| crystal | symmetry | system | method | volume [Å³/atom] | lab value |
|---|---|---|---|---|---|
| Ta4Cr3Pt5 | Amm2, #38 | - | DFT (PBE) | 15.7 | - |
| Sr2ZnSn3O9 | P4/mmm, #123 | at a pressure of 4.5 GPa | DFT (PBE) | 13.4 | - |
| Hg3SSeTe | P3m1, #156 | biaxial ε∥ = +0.8%, (0001) plane | Stillinger-Weber (force field) | 29.0 | - |
| rock-salt ScN | Fm-3m | - | AM05 | 11.2 | volume 11.46 Å³/atom (diffraction) |
| NbW2MoSi8 | Cmmm, #65 | - | DFT (PBEsol) | 13.6 | - |
| L10 NiZn | - | - | PET-OMat-S (machine-learned potential) | 12.0 | volume 12.19 Å³/atom (diffraction) |
| Mo2Nb3C2N3 | Amm2, #38 | - | SevenNet-0 (machine-learned potential) | 11.0 | - |
| Ga3AlN4 | P3m1 | - | RPBE | 11.8 | - |